Simulation summary

cobalt zinc oxide CoZnO2 (#8), biaxial ε_∥ = -2%, (001) plane by GGA-PBEsol → volume 11.4 Å³ per atom
lead hafnium niobium oxide Pb2HfNbO6 (#123) by r²SCAN → volume 13.8 Å³ per atom
molybdenum iron sulfide Mo4FeS8 (#216) by PET-OMat-S (machine-learned potential) → volume 18.0 Å³ per atom
niobium molybdenum sulfide NbMoS4 (#187), P = 0.5 GPa by GFN1-xTB (tight binding) → volume 16.9 Å³ per atom
pyrite platinum diphosphide by PET-OMat-S (machine-learned potential) → volume 15.8 Å³ per atom; vs experiment: volume = 15.40 Å³/atom (diffraction)
Ag2Cu2OS (#35), uniaxial strain ε = -1% along [100] by GGA-PBE → volume 19.1 Å³ per atom
lead zirconium titanium oxide Pb3ZrTi2O9 (#99) by SevenNet-l3i5 (machine-learned potential) (remark: doubtful: it relaxed to a cell whose proportions differ from the given one's by over 8%) → volume 14.5 Å³ per atom
SrCaHfAlO6 (#216), biaxial ε_∥ = -4.5%, (001) plane by MACE-MPA-0 (machine-learned potential) → volume 11.7 Å³ per atom
potassium zirconium molybdenum sulfide K2ZrMoS6 (#123), P = 6 GPa by GGA-PBEsol → volume 21.5 Å³ per atom
TaW5Mo2 (Pm) by EAM (force field) → volume 16.1 Å³ per atom
shandite-type Co3In2S2 by GGA-PBEsol → volume 15.1 Å³ per atom; vs experiment: volume = 15.93 Å³/atom (diffraction)
rubidium platinum palladium carbide Rb4PtPdC4 (#164) by PET-OMat-S (machine-learned potential) → volume 27.2 Å³ per atom
BaSrZrNbO6 (#99) by PET-OMAD-S (machine-learned potential) → volume 13.8 Å³ per atom
scandium ruthenium iron oxide Sc2RuFeO6 (#25) by PET-OMat-S (machine-learned potential) (remark: doubtful: it relaxed to a cell whose proportions differ from the given one's by over 8%) → volume 14.0 Å³ per atom
ordered Sc0.8In0.2N (#166), biaxial ε_∥ = +0.8%, (0001) plane by SevenNet-0 (machine-learned potential) → volume 11.8 Å³ per atom
copper lead oxide Cu2PbO2 (#15), biaxial ε_∥ = -1.5%, (001) plane by GGA-PBE → volume 15.5 Å³ per atom; vs experiment: unstrained Cu2PbO2 (C2/c): volume = 15.08 Å³/atom (diffraction)